First-principles data

We ran r2SCAN meta-GGA on sederholmite (NiSe) and found that its calculated least direct gap is 0.55 eV.
When PbICl (Pnma) is calculated with DFT (PBE), the calculated least direct gap is 2.90 eV.
When Rh2TaSbO8 (Imm2) is calculated with HSE06 hybrid DFT, the calculated least direct gap is 2.55 eV.
When BaAl2NF5 (Immm) is calculated with HSE06 hybrid DFT, the calculated least direct gap is 2.67 eV.
When VLiF3 (R3c) is calculated with DFT (PBE), the calculated least direct gap is 1.27 eV.
We ran DFT (PBE) on TlF (Cmcm) and found that its calculated least direct gap is 2.94 eV.
We ran r2SCAN meta-GGA on TaON (Pmn21) and found that its calculated least direct gap is 1.67 eV. In experiments on TaON (C2/m), the smallest direct gap is 2.59 eV (powder, optical).
When Cu2BeS2 (P-4m2) is calculated with HSE06 hybrid DFT, the calculated least direct gap is 2.24 eV, the density is 4.62 g/cm³ and the energy above competing phases is 168 meV/atom.
We ran r²SCAN+rVV10 on Zn(OH)2·H2O (Pna21) and found that its calculated least direct gap is 3.28 eV.
We ran r2SCAN meta-GGA on BeSiN2 (P41212) and found that its calculated least direct gap is 5.91 eV.
We ran HSE06 hybrid DFT on CsSbS2 (C2/c) and found that its calculated least direct gap is 2.62 eV.
When CaBiBrCl (R-3m) is calculated with HSE06 hybrid DFT, the calculated least direct gap is 1.08 eV.
We ran HSE06 hybrid DFT on TiRb2F6 (P-3m1) and found that its calculated least direct gap is 7.23 eV.
When K5Te3 (I4/m) is calculated with HSE06 hybrid DFT, the calculated least direct gap is 0.93 eV.
We ran HSE06 hybrid DFT on BiB2O4Br (P-1) and found that its calculated least direct gap is 4.49 eV.
We ran r²SCAN+rVV10 on NiN2H6Cl2 (Imm2) and found that its calculated least direct gap is 1.98 eV.